Computed values

- trigonal F₂Fr₃H in P3̄m1: HSEsol min. optical phonon freq. at Γ (imag. as negative) 28.47 cm⁻¹
- cubic BaCaO₈Y₄ in F4̄3m: HSE06 mass density 4.713 g/cm^3, nearest-neighbor distance averaged over all atoms 2.294 angstrom, a 9.766 angstrom, mean distance between the barium site and the 4 closest atoms 2.467 angstrom
- Na2AgCuTe2 in P-6m2: SevenNet-0 (machine-learned potential) modulus of rigidity (Hill average) 10.10 GPa, VRH-averaged elastic modulus E 27.51 GPa, elastic modulus C11 88.72 GPa, elastic modulus C12 64.74 GPa, elastic modulus C13 13.16 GPa, elastic modulus C33 25.55 GPa
- rhombohedral AgS₂V in R3m, on the lattice of NaVS2: GGA-PBEsol density of states N(E) averaged over approximately EF ± 0.2 eV 1.000 states/eV per atom, average band velocity magnitude at EF 1.107 10⁵ m/s, spin polarisation of the electronic states near the Fermi level 95.98 %, maximum local spin moment 1.790 Bohr magnetons
- tetragonal HfPd₆Sn in P4/mmm: GGA-PBEsol E_form -0.74 eV atom⁻¹
- orthorhombic Co₂Ta₃V in Fmm2, +1.5% uniaxial strain along [001], other dimensions held: optB88-vdW density of states N(E) averaged over approximately EF ± 0.2 eV 0.945 states/eV per atom
- rhombohedral Cd₄Pb₃S₆Se in R3m: HSE06 theoretical band gap 1.32 eV
- trigonal Cu₃Pb₃Se₅Te in P3m1: r²SCAN density of states N(E) averaged over approximately EF ± 0.4 eV 0.567 states/eV per atom
- tetragonal IrTi₇ in I4/mmm: SevenNet-l3i5 (machine-learned potential) (remark: doubtful: it relaxed to a cell whose proportions differ from the given one's by over 8%) E_form -0.26 eV atom⁻¹
- Ba2Sr2SnS5 in P1, P1 order with 56% unlike pairs: PET-OMat-S (machine-learned potential) atomic volume 30.1 Å³/atom
- delafossite ScCuO2 in R-3m, +3% biaxial strain in the (0001) plane: HSE06 a 3.326 angstrom, cell parameter along the c axis 16.85 angstrom, mass density 4.336 g/cm^3, nearest-neighbor distance averaged over all atoms 1.913 angstrom, distance from scandium to the closest atom in its first coordination shell 2.154 angstrom, maximum first-shell bond length around scandium 2.154 angstrom [experimental value: unstrained ScCuO2 (delafossite, R-3m): a = 3.22, c = 17.099 Å]
- orthorhombic Al₂Cu₂PtRh in Fmm2: PET-OMAD-S (machine-learned potential) atomic volume 14.0 Å³/atom
- monoclinic Br₂HfI₄In₂ in C2/m, +3% biaxial strain in the (100) plane, other dimensions held: r²SCAN theoretical band gap 2.34 eV
- C40 CrSi₂: AM05 (remark: doubtful: it includes the strain energy of another functional's geometry) E_form -0.54 eV atom⁻¹ [experimental value: formation enthalpy = -23.1 kcal/mol (298 K)]
- Nb2VPd12 in I4/m: r²SCAN E_form -0.32 eV atom⁻¹
- Mg2GeSiP4 in I-4: HSE06 theoretical minimum direct band gap 2.119 eV
- MnFeHfGe2 in I-4m2: LDA total magnetic moment per atom 0.63 μB per atom
- tetragonal BaIn₆Pb₂ in P4/mmm: PET-OMAD-S (machine-learned potential) (remark: doubtful: it relaxed to a cell whose proportions differ from the given one's by over 8%) modulus of rigidity (Hill average) 5.09 GPa, VRH-averaged elastic modulus E 14.55 GPa, elastic modulus C11 37.23 GPa, elastic modulus C12 28.85 GPa, elastic modulus C13 32.32 GPa, elastic modulus C33 50.01 GPa
- tetragonal CoGa₂MgRh₄ in P4/mmm, +3.6% shear strain between [001] and [110]: r²SCAN density of states N(E) averaged over approximately EF ± 0.2 eV 0.271 states/eV per atom, spin polarisation of the electronic states near the Fermi level -21.25 %, maximum local spin moment 2.294 Bohr magnetons, shear stress 3.981 GPa
- monoclinic Al₄O₈Si in C2/m, -2.4% biaxial strain in the (001) plane: GGA-PBEsol atomic volume 9.3 Å³/atom
- tetragonal Ge₂La₂Lu₂O in I4/mmm: r²SCAN min. optical phonon freq. at Γ (imag. as negative) 69.50 cm⁻¹
- monoclinic AuCuK₂Se₂ in C2/m, -1.5% biaxial strain in the (010) plane: HSE06 theoretical band gap 2.27 eV
- Mg2Ni10As3P in C2: GGA-PBEsol a 7.416 angstrom, cell parameter along the b axis 9.029 angstrom, cell parameter along the c axis 6.889 angstrom, mass density 7.250 g/cm^3, nearest-neighbor distance averaged over all atoms 2.299 angstrom, conventional unit-cell parameter β 117.7 degrees
- hexagonal GaPd₂Sc₃Zn₃ in P6̄: MACE-MPA-0 (machine-learned potential) E_form -0.64 eV atom⁻¹
- triclinic PtSe₃Sn in P1, P1 order: rev-vdW-DF2 configurational energy (C2/m ordering taken as zero) 93.46 meV/atom
- monoclinic Hf₃O₁₁Sr₄Ti in Pm: r²SCAN density of states N(E) averaged over approximately EF ± 0.4 eV 0.153 states/eV per atom
- triclinic AgBr₁₂Sb₂ in P1̄, -1.2% biaxial strain in the (001) plane: r2SCAN+D3(BJ) theoretical band gap 0.00 eV
- rock-salt NV in Fm3̄m, at 16 GPa: MACE-MPA-0 (machine-learned potential) atomic volume 8.1 Å³/atom [experimental value: NV (Fm-3m) at ambient pressure: volume = 8.82 Å³/atom (293 K, diffraction)]
- Hg6Zn4Se2TeS7 in Pm: Stillinger-Weber (force field) min. optical phonon freq. at Γ (imag. as negative) 28.73 cm⁻¹
- monoclinic C₆H₈N₂O₂ in P2₁/c, at 1.5 GPa: DD-PBE0 theoretical minimum direct band gap 4.338 eV
- orthorhombic NiO₃Sc in Pnma: r²SCAN maximum local spin moment 0.919 Bohr magnetons
- cubic C₄H₁₂Br₄FeP in F4̄3m, at 0.5 GPa: HSE06+D3 atomic volume 14.8 Å³/atom